Calculated properties

Measurements on KAlSiO4 (P63) find a volume of 14.32 Å³/atom (diffraction). According to r²SCAN, KAlSiO4 [I-4] has an average volume per atom of 15.4 Å3/atom. According to r²SCAN, Au4 Cu2 Y1 [I4/mmm, No. 139] has a reflectance R at λ = 589 nm of 62.99 %, a n at 589 nm of 2.025, an imaginary part of the refractive index at 589 nm of 3.568, a n at 193 nm of 1.207 and an imaginary part of the refractive index at 193 nm of 1.824.